Computed values

crystal & space group & case & theory & result & measured \\
\hline
Zr2CuAu3 & P4mm, No. 99 & - & DFT (r2SCAN) & ρ_calc 12.89 g/cm³; mean nearest-neighbor separation 2.815 Å; lattice parameter a 3.516 Å; unit-cell parameter c 8.721 Å; mean bond length between the Cu site and its 10 nearest neighbours 2.847 Å & - \\
Ba2MgF6 & I4/mmm, No. 139 & [001]–[100] shear strain: +0.75% & hybrid DFT (HSE06) & mean nearest-neighbor separation 2.243 Å; minimum first-shell coordination distance d_min of Ba 2.590 Å; maximum first-shell Ba–neighbour separation r_max 3.238 Å & - \\
Sn2TiO4 & P42/mbc, No. 135 & (001)-plane biaxial strain: +3% & DFT (r2SCAN) & conduction-band effective mass 1.17 m0 & - \\
NiMoCl6 & R-3, No. 148 & - & DFT (r2SCAN) & formation energy from the elements -1.04 eV per atom & - \\
Sc3GaAlSb5 & Imm2, No. 44 & - & hybrid DFT (HSE06) & theoretical Eg 1.25 eV & - \\
Fe3Si & Fm-3m & spins alternating (110) planes & DFT-PBEsol & electronic DOS in a window of about ±0.4 eV centered on the Fermi energy 1.165 states/eV per atom; largest on-site spin moment 2.566 μB; relative energy vs. the run started from ferromagnetic order 100.3 meV per Fe atom & Fe3Si (DO3 ordered, Fm-3m): ordered moment = 1.35 μB (for Fe, polarized neutron diffraction) \\
tetragonal U3Si & - & - & hybrid DFT (HSE06) & formation energy from the elements -0.29 eV per atom & formation enthalpy = -22 kcal/mol (298 K) \\
In2PAs & Pm & +0.5% biaxial strain in the (100) plane & DFT (r2SCAN) & ΔE vs. the undeformed cell 0.482 meV per atom; direction-averaged in-plane stress σip (positive for tension) 0.594 GPa & - \\
ordered Ge6.5Si0.5C & Cm, No. 8 & -2% [001] uniaxial strain & DFT-PBEsol & theoretical Eg 0.00 eV & - \\
TiCo2P2 & I4/mmm, No. 139 & in the ZrCo2P2 lattice & PBEsol+SOC & net magnetic moment μ 0.21 Bohr magnetons per atom & - \\
RuCoNi2Al6 & P3m1 & - & SevenNet-0 (machine-learned potential) & modulus of rigidity (Hill average) 42.90 GPa; Hill Young's modulus EH 116.6 GPa; single-crystal elastic constant C11 190.0 GPa; single-crystal elastic constant C12 110.8 GPa; single-crystal elastic constant C13 98.06 GPa; single-crystal elastic constant C33 247.9 GPa & - \\
ordered Ba0.5Sr0.5Cd2O3 & C2/m, No. 12 & - & GW (G0W0@HSE06) & theoretical min. direct gap 2.396 eV & - \\